* In3Al3N5P [No. 156], at the lattice parameters of Ga3Al3N5P: r2SCAN mean distance to the nearest neighbour 1.909 Å, mean distance from the In site to its first shell of neighbours 2.035 Å
* L12 MnNi3, under uniaxial strain of +2% in the [111] direction: PBE volume 11 Å³ per atom [experiment: unstrained MnNi3 (Pm-3m): volume = 11.60 Å³/atom (diffraction)]
* ordered Cd0.5Zn0.5Cl2, freestanding sheet: SevenNet-l3i5+D3(BJ) (machine-learned potential) mean in-plane Young's modulus of the sheet 29.10 N/m
* GdBi2O4I [No. 123]: PBEsol largest spin moment on one atom 6.777 μB